Calculated properties

## B$_7$NP$_6$ (I$\bar{4}$m2, no. 119)
r2SCAN results
E$_{form}$: -0.40 eV/atom

## ordered LuSe$_{0.25}$S$_{0.75}$ (Cmmm, no. 65)
PBEsol results
E$_{form}$: -1.87 eV/atom

## AuPF$_6$ (C2/c, no. 15)
optB86b-vdW results
remark: doubtful: it includes the strain energy of another functional's geometry
E$_{form}$: -2.02 eV/atom

## InGa5P2Sb4 (P3m1)
LDA results
remark: doubtful: it includes the strain energy of another functional's geometry
E$_{form}$: -0.11 eV/atom

## MoZrSiC$_3$ (P3m1, no. 156)
SCAN results
remark: doubtful: it includes the strain energy of another functional's geometry
E$_{form}$: 0.08 eV/atom

## C$_4$Br$_2$F$_6$Te (C2/c, no. 15)
rVV10 results
E$_{form}$: -0.84 eV/atom

## ordered Mg$_{0.25}$Hg$_{0.75}$Se$_{0.75}$Te$_{0.25}$ (Amm2, no. 38)
LDA results
remark: doubtful: it includes the strain energy of another functional's geometry
E$_{form}$: -0.42 eV/atom

## Zr$_5$TaSi$_4$ (zirconium tantalum silicide) (P4/m, no. 83)
SCAN results
remark: doubtful: it includes the strain energy of another functional's geometry
E$_{form}$: -0.88 eV/atom

## ordered Zn$_{0.2}$Mg$_{0.8}$Se$_{0.4}$Te$_{0.6}$ (C2/m, no. 12)
r2SCAN results
E$_{form}$: -0.98 eV/atom

## Y$_3$Sc$_2$Ga$_2$N$_7$ (yttrium scandium gallium nitride) (I4/mmm, no. 139)
PBEsol results
E$_{form}$: -1.32 eV/atom

## 2H-TaTe2 (P63/mmc)
HSE06+D3(BJ) results
E$_{form}$: -0.43 eV/atom

## Al-Nb compound AlNb$_3$ (Immm, no. 71)
MACE-MPA-0 (machine-learned potential) results
E$_{form}$: -0.15 eV/atom
experimental value: AlNb3 (Pm-3n): formation enthalpy = -0.2 eV/atom (powder, 298 K, Knudsen effusion vapour pressure)

## YPd4Cu2Cd (R-3m)
HSE06 results
remark: doubtful: it includes the strain energy of another functional's geometry
E$_{form}$: -0.58 eV/atom

## Sc$_2$SSe$_2$ (R3m, no. 160)
LDA results
E$_{form}$: -1.89 eV/atom

## Fe2Pt3Ni3 (Cm)
PBEsol results
E$_{form}$: -0.04 eV/atom

## NiSe$_2$ (nickel selenide) (P$\bar{3}$m1, no. 164)
r2SCAN results
remark: doubtful: it includes the strain energy of another functional's geometry
E$_{form}$: -0.32 eV/atom
experimental value: NiSe2 (Pa-3): formation enthalpy = -108.9 kJ/mol (298 K, quoted from Gmelin's Handbook of Inorganic Chemistry)

## MgTl$_2$FCl$_3$ (Immm, no. 71)
HSE06 results
E$_{form}$: -1.79 eV/atom

## Tl$_2$CuAuI$_6$ (thallium copper gold iodide) (I4/mmm, no. 139)
r2SCAN results
E$_{form}$: -0.49 eV/atom

## RuGeO$_4$ (Cmmm, no. 65)
r2SCAN results
E$_{form}$: -1.43 eV/atom

## ordered SrMgZn$_{0.5}$Hg$_{1.5}$Si$_2$ (Cm, no. 8)
WC results
E$_{form}$: -0.35 eV/atom

## MgSc$_3$N (magnesium scandium nitride) (Cmmm, no. 65)
BEEF-vdW results
E$_{form}$: -0.78 eV/atom

## RuW3C2N2 (P3m1)
rSCAN results
remark: doubtful: it includes the strain energy of another functional's geometry
E$_{form}$: -0.03 eV/atom

## Bi$_2$AuCuAg$_4$Te$_8$ (I$\bar{4}$m2, no. 119)
MS-B86bl results
remark: doubtful: it includes the strain energy of another functional's geometry
E$_{form}$: 0.01 eV/atom

## TaMo3 (Fm-3m)
PET-OMat-S (machine-learned potential) results
E$_{form}$: -0.11 eV/atom